Simulation summary

cubic AlN [F-43m] / DFT-PBE / Hill-averaged Poisson ratio: 0.243 / longitudinal sound speed in the polycrystalline material: 10.54 km/s / speed of sound (shear waves, polycrystal): 6.145 km/s / Debye characteristic temperature from elastic data: 922.2 K [experiment: AlN (P63mc): Poisson's ratio = 0.25 (ceramic, hot-pressed), longitudinal speed of sound = 10.4 km/s, transverse speed of sound = 6.27 km/s (ceramic, density 3.23 g/cm3); AlN (wurtzite, P63mc): Debye temperature = 1150 K]
AlSb, +1.8% shear strain between [001] and [110] / DFT-PBEsol / Hill-averaged Poisson ratio: 0.270 / longitudinal sound speed in the polycrystalline material: 4.675 km/s / speed of sound (shear waves, polycrystal): 2.625 km/s / Debye characteristic temperature from elastic data: 282.5 K [experiment: unstrained AlSb (F-43m): longitudinal speed of sound = 4.85 km/s (298 K), transverse speed of sound = 2.84 km/s; unstrained AlSb (zincblende, F-43m): Poisson's ratio = 0.33, Debye temperature = 292 K (300 K)]
C [Fd-3m] / PET-OMAD-S (machine-learned potential) / Hill-averaged Poisson ratio: 0.095 / longitudinal sound speed in the polycrystalline material: 17.21 km/s / speed of sound (shear waves, polycrystal): 11.51 km/s / Debye characteristic temperature from elastic data: 2108 K [experiment: Poisson's ratio = 0.07 (diamond, CVD), longitudinal speed of sound = 18.3 km/s (diamond), transverse speed of sound = 12300 m/s (diamond), Debye temperature = 1860 K (diamond, approximate value)]
BN [F-43m], at 8 GPa / DFT-PBEsol / Hill-averaged Poisson ratio: 0.134 / longitudinal sound speed in the polycrystalline material: 16.29 km/s / speed of sound (shear waves, polycrystal): 10.59 km/s / Debye characteristic temperature from elastic data: 1930 K [experiment: BN (cubic, F-43m) at ambient pressure: Poisson's ratio = 0.12 (polycrystal, 298 K); BN (zinc blende, F-43m) at ambient pressure: longitudinal speed of sound = 16000 m/s (orientational average, inelastic X-ray scattering), transverse speed of sound = 10780 m/s, or 10.78 km/s (average calculated from measured elastic moduli); BN (zincblende, F-43m) at ambient pressure: Debye temperature = 1700 K (derived from infrared spectrum, infrared spectroscopy)]
rock-salt PbSe / DFT-PBE / Hill-averaged Poisson ratio: 0.256 / longitudinal sound speed in the polycrystalline material: 3.248 km/s / speed of sound (shear waves, polycrystal): 1.860 km/s / Debye characteristic temperature from elastic data: 198.1 K [experiment: Poisson's ratio = 0.28, longitudinal speed of sound = 3220 m/s (NaCl type), transverse speed of sound = 1760 m/s (NaCl type), Debye temperature = 141 K (rock-salt)]
zinc-blende ZnS [F-43m] / DFT-PBE / Hill-averaged Poisson ratio: 0.293 / longitudinal sound speed in the polycrystalline material: 5.295 km/s / speed of sound (shear waves, polycrystal): 2.866 km/s / Debye characteristic temperature from elastic data: 349.7 K [experiment: Poisson's ratio = 0.31 (sphalerite), longitudinal speed of sound = 5.38 km/s (sphalerite), transverse speed of sound = 2.776 km/s (295 K, Voigt-Reuss-Hill average of measured elastic constants), Debye temperature = 315 K (zincblende)]
AlBN2 [P3m1], -2.25% uniaxial strain along [1-100] / DFT-PBEsol / Hill-averaged Poisson ratio: 0.265 / longitudinal sound speed in the polycrystalline material: 11.66 km/s / speed of sound (shear waves, polycrystal): 6.596 km/s / Debye characteristic temperature from elastic data: 1087 K
NaCl-type NaH / DFT-PBEsol / Hill-averaged Poisson ratio: 0.170 / longitudinal sound speed in the polycrystalline material: 5.955 km/s / speed of sound (shear waves, polycrystal): 3.756 km/s / Debye characteristic temperature from elastic data: 513.6 K
L12 YIn3 / DFT-r2SCAN / Hill-averaged Poisson ratio: 0.296 / longitudinal sound speed in the polycrystalline material: 3.664 km/s / speed of sound (shear waves, polycrystal): 1.972 km/s / Debye characteristic temperature from elastic data: 225.3 K
LiH [Fm-3m] / DFT-PBEsol / Hill-averaged Poisson ratio: 0.072 / longitudinal sound speed in the polycrystalline material: 10.78 km/s / speed of sound (shear waves, polycrystal): 7.325 km/s / Debye characteristic temperature from elastic data: 1197 K [experiment: Poisson's ratio = 0.086 (polycrystal, 298 K, 6Li isotope, ultrasound), longitudinal speed of sound = 10.67 km/s (polycrystal, 298 K, 6Li isotope, ultrasound), transverse speed of sound = 7.18 km/s (polycrystal, 298 K, 6Li isotope, ultrasound), Debye temperature = 953 K (0 to 300 K, calorimetric, 7LiH, average over temperature range)]
monoclinic TaTiMo2 [P2/m] / DFT-PBEsol / Hill-averaged Poisson ratio: 0.366 / longitudinal sound speed in the polycrystalline material: 5.205 km/s / speed of sound (shear waves, polycrystal): 2.391 km/s / Debye characteristic temperature from elastic data: 318.9 K
PtAs2 [Pa-3] / DFT-PBEsol / Hill-averaged Poisson ratio: 0.255 / longitudinal sound speed in the polycrystalline material: 5.120 km/s / speed of sound (shear waves, polycrystal): 2.936 km/s / Debye characteristic temperature from elastic data: 371.4 K [experiment: Debye temperature = 325 K (approximate)]
rock-salt BaS [Fm-3m] / DFT-PBE / Hill-averaged Poisson ratio: 0.256 / longitudinal sound speed in the polycrystalline material: 4.191 km/s / speed of sound (shear waves, polycrystal): 2.400 km/s / Debye characteristic temperature from elastic data: 247.1 K
ZnO [F-43m], at 3 GPa / DFT-PBEsol / Hill-averaged Poisson ratio: 0.395 / longitudinal sound speed in the polycrystalline material: 5.968 km/s / speed of sound (shear waves, polycrystal): 2.486 km/s / Debye characteristic temperature from elastic data: 370.4 K [experiment: ZnO (hexagonal, P63mc) at ambient pressure: Poisson's ratio = 0.358 (293 K, polycrystal average from single-crystal data); ZnO (hexagonal, point group 6mm, P63mc) at ambient pressure: longitudinal speed of sound = 6400 m/s (single crystal, extensional mode); ZnO (wurtzite, P63mc) at ambient pressure: transverse speed of sound = 2.857 km/s (single crystal, 298 K, Hill average from single-crystal constants, ultrasonic pulse), Debye temperature = 416 K (calorimetric, low-temperature limit)]
cubic Ta [Im-3m] / DFT-PBE / Hill-averaged Poisson ratio: 0.352 / longitudinal sound speed in the polycrystalline material: 4.144 km/s / speed of sound (shear waves, polycrystal): 1.981 km/s / Debye characteristic temperature from elastic data: 252.0 K [experiment: Poisson's ratio = 0.342 (bcc), longitudinal speed of sound = 4100 m/s (bcc), transverse speed of sound = 2090 m/s (isotropic, derived from tabulated elastic moduli), Debye temperature = 240 K (bcc)]
rock-salt SrS [Fm-3m] / DFT-r2SCAN / Hill-averaged Poisson ratio: 0.226 / longitudinal sound speed in the polycrystalline material: 5.256 km/s / speed of sound (shear waves, polycrystal): 3.127 km/s / Debye characteristic temperature from elastic data: 340.9 K